Computed values

Compound	Symmetry	Case	Method	Result	experiment
rhombohedral MoPd3(11-20)	R-3m, rhombohedral	11.0-Å-thick slab	HISS	calculated VBM–CBM gap 0.00 eV	-
zinc-blende ScN	-	-	DFT-PBEsol	cell volume per atom 14.2 Å³/atom	ScN (Fm-3m): volume 10.94 Å³/atom (diffraction)